First-principles data

Within PW91, monoclinic NbTaAsP in Cm (under uniaxial strain of +1.5% in the [010] direction) is found to have a theoretical band gap of 0.00 eV.

Ti in Fm-3m was studied in MS2, where its density of states at the Fermi level equals 1.543 states/eV per atom, its mean Fermi velocity equals 3.484 10⁵ m/s and its energy relative to the P6/mmm structure equals 63.34 meV/atom.

Within PBE, rhombohedral PdNi in R3̄m is found to have a density of states within about 0.2 eV of the Fermi level of 1.625 states/eV per atom, a mean Fermi velocity of 2.815 10⁵ m/s, a spin polarisation near the Fermi level of -78.22 % and a largest spin moment on one atom of 0.827 μB.

Ti2SiGeO8 in Imm2 was studied in rigid-ion Morse (force field), where its volume equals 9.7 Å³/atom.

Within rev-vdW-DF2, Sr2BiTaO6 in Pmm2 is found to have a formation energy of -2.61 eV/atom.

Within PBE+U, VCr2O3F3 in Pmn21 is found to have a largest spin moment on one atom of 2.980 μB.

rhombohedral Cr₃TaSi₄ in R3 (under uniaxial strain of +3% in the [0001] direction) was studied in revPBE, where its density of states within about 0.2 eV of the Fermi level equals 0.944 states/eV per atom, its energy relative to the unstrained cell equals 9.693 meV/atom and its uniaxial stress, positive in tension equals 7.658 GPa.

tetragonal cadmium diphosphide in I4₁22 was studied in PBEsol, where its volume equals 21.6 Å³/atom. In the lab, CdP2 (Pna21) shows a volume of 23.07 Å³/atom (diffraction).

Within PBEsol, monoclinic ordered Hf₀.₅Zr₀.₅O₂ in C2/m (keeping the HfTiO₄ lattice) (remark: without LO-TO splitting) is found to have a highest zone-center phonon frequency of 908 cm-1.

hexagonal cesium cobalt trichloride in P6₃/mmc (pressure: 1 GPa) was studied in PBE, where its volume equals 26.5 Å³/atom. Measurements on CsCoCl3 (P63/mmc) at ambient pressure find a volume of 27.09 Å³/atom (diffraction).

Within PBE+D3(BJ), Hf5S2Se8 in P-3m1 (P-3m1 order with 10% unlike pairs) is found to have a density of 7.426 g/cm³, a mean distance to the nearest neighbour of 2.632 Å, a lattice constant a of 3.694 Å and a lattice constant c of 30.06 Å.

orthorhombic W₂TeO₉ in Cmmm (-3.6% strain along the [100] axis, no transverse cell relaxation) was studied in HSE06@PBE, where its theoretical band gap equals 2.34 eV.

Within PET-OMat-S (machine-learned potential), a nanosheet of ordered W₀.₅Mo₀.₅S₂ (biaxial in-plane strain ε = +4%) (remark: without LO-TO splitting) is found to have a highest zone-center phonon frequency of 427 cm-1.

Within PBE, orthorhombic GeZrO₄ in Cmmm is found to have a hole mass (harmonic mean over directions) of 1.800 m_e.

RuSe2 in Pnnm (-2.4% uniaxial strain along [010]) was studied in CHGNet 0.3.0 (machine-learned potential), where its volume equals 19.0 Å³/atom. Experimentally, unstrained RuSe2 (Pa-3) has a volume of 17.41 Å³/atom (diffraction).

CuPt-ordered InP₀.₅As₀.₅ (under uniaxial strain of +1% in the [0001] direction) was studied in PBE+D3(BJ), where its energy relative to the unstrained cell equals 0.795 meV/atom and its uniaxial stress, positive in tension equals 0.936 GPa.

hexagonal magnesium fluoride in P6₂22 was studied in PBEsol (remark: without LO-TO splitting), where its highest zone-center phonon frequency equals 634 cm-1. When MgF2 (P42/mnm) is measured, the highest zone-centre phonon is 515 cm⁻¹ (polarized Raman scattering at room temperature).

tetragonal Ru₂CaPbO₆ in I4̄2m was studied in SCAN, where its density of states within about 0.2 eV of the Fermi level equals 0.450 states/eV per atom, its spin polarisation near the Fermi level equals 7.28 % and its largest spin moment on one atom equals 0.215 μB.

beta-zinc pyrovanadate in C2/m (under uniaxial strain of -3.6% in the [100] direction) was studied in r²SCAN, where its longest distance from V to its first shell of neighbours equals 1.769 Å and its mean transverse strain equals 1.276 %.

Within PBEsol, monoclinic NbTaLi₂O₆ in C2 (under uniaxial strain of +1% in the [001] direction) is found to have a longest distance from O to its first shell of neighbours of 2.102 Å and a mean transverse strain of 0.025 %.

Within rSCAN, tetragonal ordered Sc₀.₅Al₀.₅N in P4/mmm (under uniaxial strain of +2% in the [100] direction) is found to have a volume of 10.1 Å³/atom.

orthorhombic AgMo in Pmma was studied in PBE+rVV10L (remark: doubtful: it includes the strain energy of another functional's geometry), where its formation energy equals 0.50 eV/atom.

orthorhombic platinum silicide in Pnma (under uniaxial strain of +2% in the [100] direction) was studied in PBE, where its longest distance from Si to its first shell of neighbours equals 2.902 Å and its mean transverse strain equals -0.604 %.

Sc2InN3 in Immm was studied in PET-MAD-S 1.6 (machine-learned potential), where its bulk modulus equals 194 GPa.

tetragonal perovskite AgCsF₃ (under uniaxial strain of +2.25% in the [110] direction) was studied in PBE, where its volume equals 19.0 Å³/atom. As measured, unstrained AgCsF3 (I4/mcm) has a volume of 17.94 Å³/atom (diffraction).

hcp gold in P6₃/mmc was studied in PBE, where its density equals 18.16 g/cm³, its mean distance to the nearest neighbour equals 2.922 Å, its lattice constant a equals 2.922 Å, its lattice constant c equals 4.873 Å and its shortest distance from Au to another atom equals 2.922 Å. In experiments on it, a = 2.9, c = 4.88 Å (diffraction). In experiments on Au (Fm-3m), the density is 19.32 g/cm³ (cast).

monoclinic Al₆PAs₅ in Pm was studied in PBEsol, where its theoretical smallest direct gap equals 1.306 eV.

Within PBEsol, a nanosheet of CuSnO₂ (uniaxially strained by +1.6% along a shortest lattice vector, transverse dimensions unchanged) is found to have an energy relative to the unstrained cell of 1.744 meV/atom and a uniaxial stress, positive in tension of 1.172 N/m.

Within LDA, vacancy-ordered double perovskite cesium tellurium chloride (under uniaxial strain of -0.5% in the [110] direction) (remark: doubtful) is found to have a mean electron effective mass of 0.48 m_e.

tetragonal iron diantimonide in I4/mcm was studied in MACE-MPA-0 (machine-learned potential), where its volume equals 19.9 Å³/atom. When FeSb2 (Pnnm) is measured, the volume is 20.32 Å³/atom (diffraction).

Within BLYP, hexagonal silica in P6₃22 is found to have a volume of 16.7 Å³/atom. Measurements on SiO2 (P3221) find a volume of 12.56 Å³/atom (diffraction).

cubic ZrO2 in Fm-3m was studied in r²SCAN, where its elastic constant C44 equals 69.97 GPa, its Poisson's ratio (Hill average) equals 0.307, its longitudinal speed of sound in a polycrystal equals 8.125 km/s, its transverse speed of sound in a polycrystal equals 4.290 km/s and its elastic Debye temperature equals 642.0 K. Experiment gives it a C44 of 60 GPa (cubic, single crystal, Y2O3-stabilised, 4-20 wt% Y2O3) and a Poisson's ratio of 0.31 (cubic, 298 K). Experiment gives ZrO2 (phase not stated) a longitudinal speed of sound of 7020 m/s (ceramic, sample density 5.70 g/cm3) and a transverse speed of sound of 3660 m/s, or 3.66 km/s (ceramic, sample density 5.70 g/cm3).